First-principles data

rhombohedral antimony / r2SCAN+D3 / cell volume per atom 30.5 Å³/atom [experimental value: volume 30.14 Å³/atom (diffraction)]
orthorhombic C2NiY [Amm2, No. 38] / PBE0 / cell volume per atom 12.0 Å³/atom
rock-salt rubidium fluoride [Fm-3m, No. 225] / BLYP / cell volume per atom 24.4 Å³/atom [experimental value: volume 22.43 Å³/atom (diffraction)]
C14 HfMn2 / optB88-vdW / cell volume per atom 13.9 Å³/atom [experimental value: volume 14.79 Å³/atom (diffraction)]
cubic spinel cadmium indate / r2SCAN0 / cell volume per atom 13.6 Å³/atom [experimental value: volume 13.75 Å³/atom (diffraction)]
orthorhombic LaPt [Cmcm, No. 63] / revPBE+D3 / cell volume per atom 24.2 Å³/atom
orthorhombic EuGeS4Zn [Fddd, No. 70] / RPBE / cell volume per atom 24.6 Å³/atom [experimental value: volume 23.04 Å³/atom (296 K, diffraction)]
L21 AlHfPd2 / r2SCAN+rVV10 / cell volume per atom 16.1 Å³/atom
bytízite (Cu3SbSe3) / LAK / cell volume per atom 22.6 Å³/atom [experimental value: volume 20.70 Å³/atom (diffraction)]
monoclinic phosphorus pentaselenide (P2Se5) [P21/c, No. 14] / HSE06+D3 / cell volume per atom 24.8 Å³/atom [experimental value: volume 26.97 Å³/atom (295 K, diffraction)]
SnNb2O6 [C2/c] / SCAN / cell volume per atom 13.0 Å³/atom [experimental value: volume 12.87 Å³/atom (diffraction)]
trigonal Bi2O6Sr [P-31m, No. 162] / r²SCAN / cell volume per atom 16.0 Å³/atom [experimental value: volume 15.77 Å³/atom (diffraction)]
Sr(OH)2 [Pnma] / HSEsol / cell volume per atom 11.2 Å³/atom
monoclinic B3Cd4GdO10 [Cm, No. 8] / r²SCAN / cell volume per atom 12.1 Å³/atom [experimental value: volume 12.04 Å³/atom (293 K, diffraction)]
CrB-type nickel monoboride / revPBE / cell volume per atom 8.2 Å³/atom [experimental value: volume 8.02 Å³/atom (diffraction)]
chalcopyrite CdGeAs2 [I-42d] / vdW-DF3-opt2 / cell volume per atom 25.6 Å³/atom